Zr₈Pd (I4/mmm)
functional: PET-MAD-S 1.6 (machine-learned potential)
ΔH_f: -0.10 eV/atom

AgAlSiO₄ (I-4)
functional: DFT-PBEsol
mean long-wavelength refractive index: 1.778
Δn (n_e − n_o): -0.037

Ti2Ta3VC4 (C2)
functional: PET-OMat-S (machine-learned potential)
compression modulus: 207 GPa

Cd₂MnI₆ (P-31m)
functional: rVV10
lowest zone-center optical phonon frequency (negative if imaginary): 30.85 1/cm

Li₂PbGeSe₂S₂ (Fmm2)
functional: DFT-HSE06
volumetric mass density: 4.799 g/cm³
mean NN distance: 2.432 Å
lattice parameter a: 9.315 Å
b: 9.573 Å
unit-cell edge length c: 8.005 Å
mean Se–neighbor distance (3 nearest neighbors): 2.482 Å

Pb₃SnS₄ (Amm2), +1.6% biaxial strain in the (001) plane, other dimensions held
functional: r2SCAN+rVV10
calculated lowest direct band-gap energy E_dir: 1.315 eV

NbPtNi₄ (F-43m)
functional: DFT-HSE06
ν_H: 0.307
aggregate compressional wave velocity V_P: 5.757 km s⁻¹
polycrystalline transverse sound velocity: 3.040 km s⁻¹
Debye temperature from elastic constants: 441.4 K

LiLaSTe (P3m1)
functional: DFT-PBEsol
remark: doubtful: two programs disagree under PBEsol
conduction-band effective mass: 0.85 m₀

Al₂Se₂Te (I4₁md), at 4 GPa
functional: mBJ
calculated lowest direct band-gap energy E_dir: 3.014 eV

AgZr6Al (P4/mmm)
functional: EAM (force field)
remark: without LO-TO splitting
highest Γ-point phonon frequency: 213 1/cm

Ag₂Ga₂Se₃Te (C2)
functional: PET-OMat-S (machine-learned potential)
lowest zone-center optical phonon frequency (negative if imaginary): 27.16 1/cm

LuScO₄ (Cm), on the lattice of LuYO4
functional: HSE06+BSE
remark: doubtful
electron–hole binding energy of the lowest direct excitonic state: 1.482 eV
energy of the first bright exciton: 3.799 eV
BSE refractive index at 589 nm: 2.087

rhombohedral LaGaO₃
functional: DFT (LDA)
V/N: 11.4 Å³ per atom
measured: volume = 11.91 Å³/atom (diffraction)

Cd₆HfO₈ (Fm-3m)
functional: DFT-HSE06
conduction-band effective mass: 0.22 m₀

Sr₂ScAgO₄ (P4/mmm)
functional: DFT-PBEsol
conduction-band effective mass: 1.07 m₀

A15 Mo₃Ge
functional: sX-LDA
V/N: 14.7 Å³ per atom

K₂AgSb (Cmcm)
functional: vdW-DF-cx
V/N: 33.3 Å³ per atom
measured: K2AgSb (C2221): volume = 33.97 Å³/atom (diffraction)

V₂Co₃Ni (Cmmm)
functional: WC
V/N: 10.9 Å³ per atom

SrAg2GeS2Se2 (C2)
functional: DFT-PBEsol
V/N: 23.2 Å³ per atom

Ga₂Al₃P₅ (C2)
functional: PET-OMAD-S (machine-learned potential)
remark: without LO-TO splitting
highest Γ-point phonon frequency: 431 1/cm

RhCu₂ (Fd-3m)
functional: HSE12s
DOS within ~0.2 eV of E_F: 0.370 states/eV per atom
DOS spin polarization near E_F: -41.24 %
maximum site-projected spin moment: 1.064 μ_B

CoBiS (Pmn2₁)
functional: DFT (LDA)
compression modulus: 122 GPa

Ni2RhAl (P4/mmm)
functional: DFT-PBEsol
compression modulus: 213 GPa

FeGa2 (Fddd)
functional: DFT (LDA)
V/N: 12.5 Å³ per atom

Rb2TeF4Br2 (I4/mmm)
functional: PBEsol+D3(BJ)
mean electronic dielectric constant ε_∞: 2.986
mean long-wavelength refractive index: 1.728
Δn (n_e − n_o): 0.525

RbMnSe₂ (I-4m2)
functional: PET-OMat-S (machine-learned potential)
ΔH_f: -0.70 eV/atom

NbRu₇ (Cmm2)
functional: DFT-HSE06
V/N: 13.7 Å³ per atom

TiFe₂Co₂Au (Imm2), -1% biaxial strain in the (001) plane
functional: DFT-r2SCAN
remark: doubtful
DOS within ~0.2 eV of E_F: 0.529 states/eV per atom
DOS spin polarization near E_F: -32.69 %
maximum site-projected spin moment: 2.767 μ_B
strain-induced change in total energy: 2.200 meV atom⁻¹
mean biaxial stress (tension positive): -2.755 GPa

CrCu₄In (F-43m)
functional: DFT-r2SCAN
calculated electronic band gap: 0.00 eV

ScNiSn (F-43m)
functional: DFT (LDA)
compression modulus: 115 GPa

NiAg₇ (Fm-3m)
functional: DFT-HSE06
calculated electronic band gap: 0.00 eV

PdPt2Pb2 (R-3m)
functional: DFT-r2SCAN
lowest zone-center optical phonon frequency (negative if imaginary): 70.04 1/cm